First-principles data

Cu2PS4 (I-4, no. 82) / DFT (r2SCAN) / bulk modulus: 52 GPa
CrAsS3 (P-1, no. 2) / r2SCAN+rVV10 / calculated band gap: 0.69 eV
SnPd5Mg2 (Pbam, no. 55) / DFT (r2SCAN) / mean ε2 of the transitions between bands from 800 to 2500 nm: 46.6 / mean absorption of a small sphere in water from 700 to 1350 nm: 3.3 μm² per μm³ / mean absorption of a small sphere in water from 400 to 700 nm: 19.6 μm² per μm³
Al2Sr3As4 (C2/c, no. 15) / hybrid DFT (HSE06) / calculated band gap: 1.78 eV
CuV2 (Immm, no. 71), no spin / DFT (r2SCAN) / energy of formation: 0.15 eV per atom
chalcopyrite zinc tin arsenide, temperature: 300 / Boltzmann equation in r2SCAN / mean lattice thermal conductivity in r2SCAN at 300 K: 17.36 W/(m K) / lattice thermal conductivity in its worst direction at 300 K by the Boltzmann equation in r2SCAN: 16.99 W/(m K) / ratio of the best direction's lattice thermal conductivity to the worst's at 300 K by the Boltzmann equation in r2SCAN: 1.06 / mean width of the phonons, as a share of their frequency, at 300 K by the Boltzmann equation in r2SCAN: 1.10 % / share of the lattice thermal conductivity that is tunnelling between modes at 300 K by the Boltzmann equation in r2SCAN: 1.42 % [lab value: thermal conductivity 5.6 W/(m K) (polycrystal, 300 K, flash thermal diffusivity)]
TiTl2O3 (Pnma, no. 62) / hybrid DFT (HSE06) / net moment: 0.00 μB per atom
BiSn2Ga (I-42d, no. 122) / r2SCAN+rVV10 / shear modulus: 21 GPa / Young's modulus: 55 GPa